Compound, Symmetry, System, Method, Remark, Result, experimental value
PbCa3, "Pm-3m, #221", +0.8% strain applied along the [001] axis, PBE, -, atomic volume 33 A^3/atom, -
TaSiC2, P63mc, +3.6% biaxial strain in the (0001) plane, LAK, -, "near-Fermi-level density of states (DOS, window half-width ≈ 0.2 eV) 0.287 states/eV per atom", -
TaTe2, "R3m, #160", -, r2SCAN+rVV10, -, atomic volume 27 A^3/atom, TaTe2 (C2/m): volume = 26.32 Å³/atom (diffraction)
Ga2Al2As3Bi, Pm, -, PBE, -, minimum first-shell coordination distance d_min of Al 2.472 angstrom; maximum first-shell bond length around aluminum 2.691 angstrom, -
Al2LuYO6, "P-3m1, #164", -, SevenNet-0+D3(BJ) (machine-learned potential), -, formation energy per atom -3.4 eV/atom, -
ordered ZrS1.5Se0.5, -, ultrathin sheet, PBEsol, -, in-plane ⟨Y_2D⟩ 67.92 N/m, -
Sn2InAu, "P-3m1, #164", -, r2SCAN+rVV10, -, "near-Fermi-level density of states (DOS, window half-width ≈ 0.2 eV) 0.344 states/eV per atom; Fermi-surface average of v_F 9.792 10⁵ m/s", -
ordered Cd0.2Zn0.8S, "R3m, #160", -, PBEsol, without LO-TO splitting, highest phonon wavenumber at q = 0 (without LO–TO splitting) 344 1/cm, -